First-principles data

DFT (PBE) predicts that theta-TaN (P-6m2) (-2.4% biaxial strain in the (0001) plane) has a density of states at the Fermi level of 0.030 states/eV per atom, an energy relative to the unstrained cell of 33.16 meV/atom and a mean in-plane stress, positive in tension of -20.94 GPa. MS2 predicts that Si2CGe (P-4m2) has a density of states at the Fermi level of 0.102 states/eV per atom. DFT (PBE) gives MoReS4 (P-6m2) a density of states at the Fermi level of 0.928 states/eV per atom. DFT (PBEsol) predicts that HfTa2 (Fd-3m) (remark: doubtful) has a density of states at the Fermi level of 2.171 states/eV per atom. r2SCAN meta-GGA gives NbMo3N4 (P-6m2) a density of states at the Fermi level of 0.314 states/eV per atom. DFT (PBE) gives TaVC2 (P-6m2) (3 GPa) a density of states at the Fermi level of 0.425 states/eV per atom and a mean Fermi velocity of 4.214 10⁵ m/s. r2SCAN meta-GGA predicts that VSiC2 (P63mc) has a density of states at the Fermi level of 0.491 states/eV per atom. r2SCAN meta-GGA gives Ta2MoHg (Fm-3m) a density of states at the Fermi level of 0.221 states/eV per atom and a mean Fermi velocity of 2.580 10⁵ m/s. DFT (PBE) gives LaCoO3 (Imma) (no spin) a density of states at the Fermi level of 0.198 states/eV per atom and an energy relative to the ferromagnetic start of -7.39 meV per Co atom. r2SCAN meta-GGA gives CuZnGaSb2 (Pmmm) (remark: doubtful) a density of states at the Fermi level of 0.432 states/eV per atom. DFT (PBEsol) gives Pt4SiGe3 (R3) a density of states at the Fermi level of 0.239 states/eV per atom. DFT (PBE) predicts that TlAuNP (R3m) (3 GPa) has a density of states at the Fermi level of 0.629 states/eV per atom and a mean Fermi velocity of 5.258 10⁵ m/s. PW91 predicts that MoW3 (Fm-3m) (constrained to the TaW3 lattice) (remark: doubtful: the k-mesh, or the interpolation on it, may be too coarse) has a density of states at the Fermi level of 0.557 states/eV per atom and a mean Fermi velocity of 4.615 10⁵ m/s. DFT (PBEsol) gives Ti2CN (P4/mmm) (+2% biaxial strain in the (001) plane) a density of states at the Fermi level of 0.331 states/eV per atom, a mean Fermi velocity of 5.865 10⁵ m/s, an energy relative to the unstrained cell of 15.14 meV/atom and a mean in-plane stress, positive in tension of 12.06 GPa. optB88-vdW gives C15 TiCo2 (Fd-3m) (uniaxially strained by +1.5% along [001]) a density of states at the Fermi level of 1.448 states/eV per atom. RPBE predicts that MoSiC2 (P-4m2) has a density of states at the Fermi level of 0.685 states/eV per atom and a mean Fermi velocity of 3.943 10⁵ m/s. rev-vdW-DF2 predicts that ZrTiSi2 (Pmc2_1) (remark: doubtful) has a density of states at the Fermi level of 0.281 states/eV per atom. DFT (PBEsol) gives a two-dimensional crystal of TaSe2 a density of states at the Fermi level of 0.686 states/eV per atom and a mean in-plane Young's modulus of the sheet of 81.16 N/m. DFT-LDA predicts that FeCoNi (I4mm) has a density of states at the Fermi level of 1.299 states/eV per atom, a mean Fermi velocity of 2.405 10⁵ m/s, a spin polarisation near the Fermi level of -69.95 % and a largest spin moment on one atom of 2.484 μB. DFT (PBEsol) gives rock-salt NbC (Fm-3m) a density of states at the Fermi level of 0.365 states/eV per atom and a mean Fermi velocity of 8.177 10⁵ m/s. DFT (PBEsol) gives NiPt (P-6m2) a density of states at the Fermi level of 1.724 states/eV per atom, a spin polarisation near the Fermi level of -75.97 % and a largest spin moment on one atom of 0.797 μB. Measurements on Ni0.5Pt0.5 (alloy, Fm-3m) find an ordered moment of 0.28 μB (for Ni, magnetic diffuse neutron scattering). DFT-LDA predicts that Pd3Zn3Al2 (Pmm2) (at 12 GPa) has a density of states at the Fermi level of 0.275 states/eV per atom. BLYP predicts that fcc Pt (+2.4% biaxial strain parallel to (111), zero out-of-plane strain) has a density of states at the Fermi level of 2.401 states/eV per atom, a mean Fermi velocity of 3.348 10⁵ m/s, an energy relative to the unstrained cell of 24.00 meV/atom and a mean in-plane stress, positive in tension of 8.328 GPa. DFT (PBEsol) gives Pt3Cd4 (C2/m) a density of states at the Fermi level of 0.419 states/eV per atom. optB88-vdW predicts that ZrNbC2 (R-3m) has a density of states at the Fermi level of 0.336 states/eV per atom and a mean Fermi velocity of 6.626 10⁵ m/s. DFT-LDA gives Cr2Fe2Ni (Fmm2) a density of states at the Fermi level of 0.967 states/eV per atom, a spin polarisation near the Fermi level of 0.10 % and a largest spin moment on one atom of 2.277 μB. DFT (PBEsol) predicts that Cu5CoSn2 (Pmm2) has a density of states at the Fermi level of 0.563 states/eV per atom. DFT (PBE) gives Mo4Al2CO (P-3m1) a density of states at the Fermi level of 0.797 states/eV per atom. WC predicts that bcc Fe has a density of states at the Fermi level of 0.932 states/eV per atom, a mean Fermi velocity of 4.329 10⁵ m/s, a spin polarisation near the Fermi level of 43.80 % and a largest spin moment on one atom of 2.109 μB. In experiments on it, the ordered moment is 2.2 μB (bcc, for Fe, 0 K, neutron diffraction). r2SCAN+rVV10 predicts that WC-type VN has a density of states at the Fermi level of 0.099 states/eV per atom. r2SCAN meta-GGA predicts that NbZrCN (P4/mmm) ([100] axis strained by -1.5%, remaining dimensions unchanged) has a density of states at the Fermi level of 0.341 states/eV per atom and a mean Fermi velocity of 8.166 10⁵ m/s. revPBE predicts that Mn3Pt (P63/mmc) (+1.5% uniaxial strain along [1-100]) (remark: doubtful) has a density of states at the Fermi level of 0.476 states/eV per atom.